Computed values

ordered SnS<sub>0.5</sub>Se<sub>1.5</sub> (space group P-3m1), P-3m1 configuration, 12% heteroatomic pairs | HSE06@PBE | calculated direct band gap 1.639 eV
SnPb<sub>4</sub>SeTe<sub>4</sub> (space group Imm2) | DFT (PBEsol) (remark: doubtful: it includes the strain energy of another functional's geometry) | formation energy per atom -0.4 eV atom⁻¹
CdCaBr<sub>4</sub> (space group P2/m), [001] axis strained uniaxially by +1.5% | PET-OMAD-S+D3(BJ) (machine-learned potential) | strain energy E<sub>s</sub> 0.618 meV/atom | σ<sub>uniaxial</sub> (tensile > 0) 0.471 GPa
zinc-blende BeS (space group F-43m) | DFT (PBE) | volume 14 A^3/atom
O3-RuNaO<sub>2</sub>, [0001] axis strained uniaxially by -4.5% | RPBE | calculated band gap E<sub>g</sub> 0.0 eV
alpha-VSO5 (space group P4/n), spins ferromagnetic | DFT (PBEsol) | formation energy per atom -1.8 eV atom⁻¹; vs expt.: VSO5 (phase not stated): formation enthalpy = -312.5 kcal/mol (298 K)
Mg<sub>2</sub>Cu<sub>2</sub>CO (space group R3m) | SevenNet-0 (machine-learned potential) | volume 12 A^3/atom
SrPb2Cr3O9 (space group Fmm2) | PBE+U | volume 12 A^3/atom
Se (elemental selenium) (space group Pmma) | DFT (PBEsol) | distance from selenium to the furthest atom in its first coordination sphere 3.003 angstrom
CsYMg8 (space group C2/m) | DFT (PBE) | calculated band gap E<sub>g</sub> 0.0 eV
Al<sub>3</sub>PAs<sub>2</sub> (space group Imm2) | DFT (PBE) | volume 23 A^3/atom
GaTi<sub>2</sub> (space group P6<sub>3</sub>/mmc) | revPBE | volume 17 A^3/atom; vs expt.: volume = 16.15 Å³/atom (diffraction)
LiNa<sub>5</sub>Se<sub>6</sub> (space group Amm2) | DFT (PBEsol) | volumetric mass density 3.443 g/cm³ | mean NN distance 2.761 angstrom | cell parameter a 5.480 angstrom | b lattice parameter 13.44 angstrom | lattice constant c 7.802 angstrom | mean first-shell distance ⟨R⟩ for the Se site 2.614 angstrom
NiPtFe<sub>2</sub> (space group I4/mmm) | SevenNet-0 (machine-learned potential) | formation energy per atom -0.1 eV atom⁻¹
ordered CuInS<sub>1.5</sub>Se<sub>0.5</sub> (space group C2) | DFT (PBE) (remark: doubtful: it includes the strain energy of another functional's geometry) | formation energy per atom -0.5 eV atom⁻¹
anatase hafnium dioxide, +1% (001) biaxial strain | MACE-MPA-0+D3(BJ) (machine-learned potential) (remark: without LO-TO splitting) | highest optical phonon frequency at Γ 557 1/cm; vs expt.: unstrained HfO2 (P21/c): highest zone-centre phonon = 773 cm⁻¹ (Raman scattering)